DFT results

Formula & Symmetry & System & experimental value & Method & Remark & Result \\
\hline
tetragonal P42/nmc Hf$_{0.5}$Zr$_{0.5}$O$_{2}$ with Cr substituting 6.25% of the cation sites and charge-compensating vacancies on 1.56% of the O sites & - & zero stress, one Hf$_{15}$Zr$_{15}$Cr$_{2}$O$_{63}$ special quasirandom structure (SQS) & - & HSE06 on r2SCAN+rVV10 geometries & not checked against measurements; the tetragonal cell is distorted, and is tetragonal only on average & theoretical band gap (counting any defect levels) 4.0 eV \\
wurtzite Al0.83Sc0.17N with compensating vacancies on 2.08% of the cation sites and compensating vacancies on 2.08% of the N sites & - & stress-free, one quasi-random Al39Sc8N47 cell & - & HSE06 hybrid DFT & this method missed its lab check & theoretical band gap (counting any defect levels) 2.2 eV \\
Pca2₁ Hf$_{0.5}$Zr$_{0.5}$O$_{2}$ with 3.12% Ca on cation sites, compensated by vacancies on 1.56% of O sites & - & coherent with the (001) plane of the polar phase at +3% biaxial strain, in its own most stable orientation, one SQS supercell (Zr$_{16}$Hf$_{15}$CaO$_{63}$) & - & r2SCAN+rVV10 & not checked against measurements & theoretical band gap (counting any defect levels) 4.0 eV \\
layered hexagonal (held flat) GaN with Sc on 25% of the cation sites & - & clamped to the wurtzite phase's (0001) plane at 0% biaxial strain, one quasi-random Ga36Sc12N48 cell & - & DFT-LDA & the same calculation in HSE06 missed its lab check & theoretical band gap (counting any defect levels) 2.2 eV \\
iridium triiodide (IrI3) & #70 & - & IrI3 (C2/m): band gap 1.49 eV (powder, 295 K, diffuse reflectance) & optB88-vdW//rev-vdW-DF2 & on a k-mesh that can miss the band edges & theoretical band gap 1.2 eV \\
Hf$_{0.5}$Zr$_{0.5}$O$_{2}$, tetragonal, S.G. P42/nmc, 6.25% of cation sites occupied by Ce & - & coherent with the (001) plane of the polar phase at 0% biaxial strain, in its own most stable orientation, one SQS supercell (Hf$_{15}$Zr$_{15}$Ce$_{2}$O$_{64}$) & - & HSE06 on r2SCAN+rVV10 geometries & not checked against measurements & theoretical band gap (counting any defect levels) 4.2 eV \\
P21/c ZrO$_{2}$ with 12.5% of the cations replaced by Ga, charge-balanced by O vacancies at 3.12% site concentration & - & coherent with the (001) plane of the polar phase at +2% biaxial strain, in its own most stable orientation, one SQS supercell (Zr$_{28}$Ga$_{4}$O$_{62}$) & - & HSE06 on r2SCAN+rVV10 geometries & not checked against measurements & theoretical band gap (counting any defect levels) 5.1 eV \\
Hf-doped SrTiO$_{3}$ perovskite (1 Hf replacing Ti per 4 f.u.) & - & epitaxial (110) film, 0% in-plane biaxial strain, P1 symmetry & - & DD-PBE0 on r2SCAN+rVV10 geometries & not checked against measurements; for one orientation of the dopants & theoretical band gap 3.9 eV \\
perovskite (SrTiO$_{3}$)_8 cell with Ga occupying 1 and Nb occupying 1 of the Ti positions & - & most stable arrangement identified, P1 cell fully relaxed at 0 GPa & - & DFT (PBEsol) & not checked against measurements & theoretical band gap 2.1 eV \\
Hf$_{0.75}$Zr$_{0.25}$O$_{2}$, orthorhombic, space group Pbcn (No. 60) & - & zero stress, one Hf$_{24}$Zr$_{8}$O$_{64}$ special quasirandom structure (SQS) & - & DFT-LDA & - & theoretical band gap 4.7 eV \\
Pca2₁ HfO$_{2}$ with 9.38% Sr on cation sites, compensated by vacancies on 4.69% of O sites & - & zero stress, one Hf$_{29}$Sr$_{3}$O$_{61}$ special quasirandom structure (SQS) & - & HSE06 on r2SCAN+rVV10 geometries & not checked against measurements; the polar phase is strongly distorted & theoretical band gap (counting any defect levels) 5.5 eV \\
parallel bilayer of ZrS2 on H-MoTe2 in AbA CaB stacking & - & stacking sequence read from the bottom up, capital letters denote anions, lattice-matched by strain & - & rev-vdW-DF2 with spin-orbit coupling & not checked against measurements; rough, as the gap is nearly or fully closed; a negative gap means that bands overlap & theoretical band gap -0.1 eV \\
B-doped rocksalt AlN with 8.33% of the cation sites substituted & - & zero stress, one Al$_{44}$B$_{4}$N$_{48}$ special quasirandom structure (SQS) & - & r2SCAN meta-GGA & the same calculation in HSE06 missed its lab check & theoretical band gap (counting any defect levels) 4.0 eV \\
an SnS-type monolayer of SnS & - & at +2% biaxial strain, relaxed from a polar start & - & HSE06 on r2SCAN+rVV10 geometries & not checked against measurements & theoretical band gap 2.4 eV \\
rocksalt MgO & - & (111) film, +1% epitaxial strain, R$\bar{3}$m structure & - & G0W0@PBEsol on r2SCAN+rVV10 geometries & not checked against measurements & theoretical band gap 7.5 eV \\
monoclinic (P21/c) HfO2 with Al on 12.5% of the cation sites and compensating vacancies on 3.12% of the O sites, with the dopants filling adjacent cation planes in turn, normal to the polar phase's a axis & - & stress-free, Hf28Al4O62 cell & - & r2SCAN+rVV10 & not checked against measurements & theoretical band gap (counting any defect levels) 4.5 eV \\
tetragonal (P42/nmc) ZrO2 with Sn on 6.25% of the cation sites & - & stress-free, one quasi-random Zr30Sn2O64 cell & - & HSE06 on r2SCAN+rVV10 geometries & not checked against measurements & theoretical band gap (counting any defect levels) 5.7 eV \\
rutile-phase TiO$_{2}$ & - & (100) film at -3% biaxial strain, space group Pnnm & - & HSE06 on r2SCAN+rVV10 geometries & not checked against measurements & theoretical band gap 3.6 eV \\
monoclinic (P21/c) Hf0.5Zr0.5O2 with Ba on 3.12% of the cation sites and compensating vacancies on 1.56% of the O sites & - & clamped to the polar phase's (111) plane at +1% biaxial strain, in its own lowest orientation, one quasi-random Zr16Hf15BaO63 cell & - & HSE06 on r2SCAN+rVV10 geometries & not checked against measurements & theoretical band gap (counting any defect levels) 5.4 eV \\
B-substituted AlN in the layered hexagonal phase, kept flat, with B at 4.17% cation-site occupancy & - & on a wurtzite-phase (0001) template at +2% epitaxial strain, single quasirandom Al$_{46}$B$_{2}$N$_{48}$ supercell & - & HSE06 on r2SCAN+rVV10 geometries & this method missed its lab check & theoretical band gap (counting any defect levels) 4.6 eV \\
Pca2₁ Hf$_{0.5}$Zr$_{0.5}$O$_{2}$ with 3.12% Mg on cation sites, compensated by vacancies on 1.56% of O sites & - & (001) layer, -3% biaxial strain, one quasi-random Zr$_{16}$Hf$_{15}$MgO$_{63}$ structure, lowest polarization-inversion path found with no constraint on the path, 32 formula units & - & HSE06 on r2SCAN+rVV10 geometries & - & theoretical band gap (at the transition state) 5.3 eV \\
wz-AlN:Zn,Zr with 16.7% Zn and 16.7% Zr as percentages of all cation sites & - & (0001) thin film under -3% biaxial strain, one quasirandom Al$_{32}$Zn$_{8}$Zr$_{8}$N$_{48}$ supercell & - & r2SCAN+rVV10 & the same calculation in HSE06 missed its lab check & theoretical band gap (counting any defect levels) 2.0 eV \\
B-substituted wurtzite AlN (20.8% cation-site substitution) & - & zero stress, one Al$_{38}$B$_{10}$N$_{48}$ special quasirandom structure (SQS) & - & HSE06 hybrid DFT & this method missed its lab check & theoretical band gap (counting any defect levels) 5.8 eV \\
CaHfO$_{3}$ with the defect pyrochlore structure & - & fully relaxed, space group P1 & - & HSE06 on r2SCAN+rVV10 geometries & not checked against measurements; the defect-pyrochlore cell is probably only metastable; the defect-pyrochlore cell is partly reconstructed; the defect-pyrochlore cell's phonons weren't tested & theoretical band gap 4.8 eV \\
Pca2₁ ZrO$_{2}$ with 6.25% Gd on cation sites, compensated by vacancies on 1.56% of O sites & - & ε = +2% (biaxial), (111) film, Zr$_{30}$Gd$_{2}$O$_{63}$ SQS supercell, uniform P reversal, oxygen moving across the cation planes via a Pbcm structure & - & HSE06 on r2SCAN+rVV10 geometries & 4f levels left out & theoretical band gap (at the transition state) 4.8 eV \\
polar orthorhombic (Pca21) Hf0.5Zr0.5O2 with Y on 6.25% of the cation sites and compensating vacancies on 1.56% of the O sites & - & (001) film at -3% biaxial strain, one quasi-random Hf15Zr15Y2O63 cell, uniform polarization reversal with the polar and spacer layers swapping roles & - & HSE06 on r2SCAN+rVV10 geometries & - & theoretical band gap (at the transition state) 5.1 eV \\
La-substituted wurtzite Al$_{0.75}$Sc$_{0.25}$N (16.7% cation-site substitution) & - & (0001) thin film under -1% biaxial strain, one quasirandom Al$_{28}$Sc$_{12}$La$_{8}$N$_{48}$ supercell & - & HSE06 on r2SCAN+rVV10 geometries & this method missed its lab check & theoretical band gap (counting any defect levels) 3.3 eV \\
single SnSe$_{2}$ sheet on a polar monolayer In$_{2}$S$_{3}$ substrate of the α-In$_{2}$Se$_{3}$ structure type & - & 1×1 on 1×1 unit cells, mismatch taken up by the polar layer, its dipole directed away from SnSe$_{2}$, which is on the side with sixfold coordination & - & optB86b-vdW & not checked against measurements & theoretical band gap 0.3 eV \\
antipolar orthorhombic (Pbca) ZrO$_{2}$ doped with 6.25 cat.% Y, charge-compensated by oxygen vacancies on 1.56% of the O sites & - & coherent with the (111) plane of the polar phase at -1% biaxial strain, in its own most stable orientation, one SQS supercell (Zr$_{30}$Y$_{2}$O$_{63}$) & - & HSE06 on r2SCAN+rVV10 geometries & not checked against measurements & theoretical band gap (counting any defect levels) 4.9 eV \\
Lu-substituted AlN in the layered hexagonal phase, kept flat, with Lu at 16.7% cation-site occupancy & - & on a wurtzite-phase (0001) template at -3% epitaxial strain, single quasirandom Al$_{40}$Lu$_{8}$N$_{48}$ supercell & - & r2SCAN meta-GGA & the same calculation in HSE06 missed its lab check & theoretical band gap (counting any defect levels) 3.2 eV \\
polar orthorhombic (Pca21) ZrO2 with La on 12.5% of the cation sites and F on 6.25% of the anion sites & - & stress-free, one quasi-random Zr28La4O60F4 cell & - & HSE06 hybrid DFT & not checked against measurements & theoretical band gap (counting any defect levels) 5.5 eV \\
anatase TiO2 with 3 Ga for Ti and 1 interstitial Ga in 16 formula units & - & lowest arrangement found, stress-free, space group P1 & - & DFT (PBEsol) & not checked against measurements & theoretical band gap 2.0 eV \\